| Compound | Space group | Case | lab value | Method | Remark | Result |
|---|---|---|---|---|---|---|
| MgCdZn4O6 | P1 | Mn substituting for Zn (site 4 of 4), 1 in 8 | - | DFT (PBEsol) | - | lattice parameter along the a axis 3.288 Å; lattice constant b 5.298 Å; unit-cell parameter c 8.779 Å; average of the 4 shortest interatomic distances from the doping site 2.029 Å; relative change in mean atomic volume 0.717 % |
| chalcostibite copper antimony disulfide | - | (100) slab, 9.0 Å thin film | CuSbS2 (Pnma): ionisation energy 4.98 eV (XPS) | DFT (PBEsol) | - | valence band maximum below the vacuum level 5.13 eV |
| indium aluminum oxide (InAlO3) | No. 160 | (11-20) slab, 8.1 Å thin film | - | HSE06@PBE | - | valence band maximum below the vacuum level 7.70 eV |
| antimony trisulfide | No. 62 | 2D sheet, 1 ML | - | PET-MAD-S 1.6+D3(BJ) (machine-learned potential) | - | cleaving energy 0.47 J/m^2 |
| Mg3SSeTe | No. 44 | (100) slab, 4.3 Å thin film | - | PBE+D3(BJ) | doubtful: the cells may differ in a second way, such as a distortion that only some of them made, so their differences needn't come from the stated change | theoretical E_g^dir 2.756 eV |
| thorium rhodium silicide (ThRhSi3) | No. 107 | neutral V_{Si} center (5-fold site), 25-site supercell | - | DFT (r2SCAN) | - | density of electronic states g(E) within roughly 0.4 eV on either side of the Fermi level 0.390 states/eV per atom |
| alpha-NaAlO2 | R-3m | neutral Al vacancy, under +1.2% of biaxial strain in the (0001) plane (on the ordered crystal's own axes), 28-atom cell | - | HSE03 | - | theoretical largest spacing between adjacent energy levels near the Fermi level 4.605 eV; theoretical HOMO-LUMO gap 0.475 eV; total spin moment m_s of the cell 3 μB; maximum local spin moment 0.398 μB |
| NiSn intermetallic | No. 62 | (110) slab, 9.6 Å thin film | - | DFT-LDA | - | vacuum work function 4.65 eV |
| Zr7HfC5N3 | No. 8 | - | - | DFT (r2SCAN) | - | formation energy per atom -1.48 eV atom⁻¹ |
| lithium tetraselenophosphate | No. 121 | - | - | DFT (PBE) | - | reciprocal of the direction-averaged inverse hole effective mass 1.052 m0; G_Hill 10.06 GPa; E_VRH 26.92 GPa; elastic stiffness coefficient c11 40.24 GPa; elastic stiffness coefficient c12 20.74 GPa |
| 2H-zinc selenide | - | (10-10) slab, 3.4 Å thin film | ZnSe (F-43m): surface energy 0.6 J/m² ((110) face, fracture energy, fracture experiments) | MACE-MPA-0 (machine-learned potential) | - | surface formation energy 0.21 J/m^2 |
| MnS2 | Pnma | - | MnS2 (Pa-3): band gap 2.0 eV (approximate value quoted from Zhou et al.) | DFT (PBE) | not the ground state | theoretical E_gap 0.00 eV |